First-principles data

At the PBEsol level, KNaEuNbO5 [P4/nmm] shows a max. atomic spin moment m_s of 6.087 μB.
According to PBEsol+U, SrCuCo2F8 (strontium copper cobalt fluoride) [Cmmm] has a max. atomic spin moment m_s of 2.793 μB.
At the PBEsol level, a (110) slab of Fr2NaFeCl6 (francium sodium iron chloride) [Fm-3m] (7.3 Å film) (remark: doubtful: the result may have an error that comes from the set-up or the analysis) shows a max. atomic spin moment m_s of 3.832 μB.
According to r2SCAN, Be16PO15 [Cm] has a max. atomic spin moment m_s of 0.310 μB.
According to r2SCAN, F incorporated on the O sublattice (F_O) (next to 3 Co and 1 Zn) in CoZnO2 (cobalt zinc oxide) [Pc] (1 in 16) has a max. atomic spin moment m_s of 2.377 μB.
At the SCAN0 level, Bi incorporated on the S sublattice (Bi_S) in ordered Rb1.5K0.5S [P-4m2] (1 in 8) (remark: doubtful: differences from other cells or methods may come from unequal k-meshes, smearings or other settings) shows a max. atomic spin moment m_s of 0.354 μB.
According to r2SCAN, Mo substituting for Fe (next to 2 Fe and 6 Si) in Fe2Si [P-3m1] (1 in 24) has a max. atomic spin moment m_s of 2.765 μB.
At the TASK level, Cu3Nb2O8 (copper niobium oxide) [P-1] (remark: not the ground state) shows a max. atomic spin moment m_s of 0.656 μB. Experimentally, it has an ordered moment of 0.89 μB (triclinic, polar helicoidal magnetic phase, powder, for Cu, 1.6 K).
At the HISS level, a (110) slab of CoCr2Se4 (cobalt chromium selenide) [C2/m] (3.4 Å film) shows a max. atomic spin moment m_s of 3.321 μB.
According to r2SCAN, a neutral Ga vacancy (site 3 of 4) in Ga4Al4P7As [R3m] (48-atom cell) has a max. atomic spin moment m_s of 0.365 μB.
According to LDA, spinel Ni2GeO4 has a max. atomic spin moment m_s of 1.527 μB. As measured, it has an ordered moment of 2.2 μB (spinel, for Ni, neutron diffraction).
According to MS-PBEl, KMnF6 (potassium manganese fluoride) [R-3m] has a max. atomic spin moment m_s of 2.043 μB.
According to PBEsol, KIrF6 (potassium iridium fluoride) [R-3m] (remark: doubtful: two programs disagree under PBEsol) has a max. atomic spin moment m_s of 0.987 μB.
According to r2SCAN, a (111) slab of Tl2ReCl6 (thallium rhenium chloride) [Fm-3m] (22.5 Å film) (remark: not the ground state) has a max. atomic spin moment m_s of 2.036 μB.
According to rMS-RPBEl, CsCeS2 (cesium cerium sulfide) [R-3m] has a max. atomic spin moment m_s of 0.942 μB.
At the PBEsol level, NaMoIn2F6 (sodium molybdenum indium fluoride) [P4/mmm] shows a max. atomic spin moment m_s of 2.483 μB.